In experiments on Pt (Fm-3m), the volume is 15.08 Å³/atom (diffraction). Pt was studied in DFT (PBE), where its volume per atom equals 15.6 Å3/atom.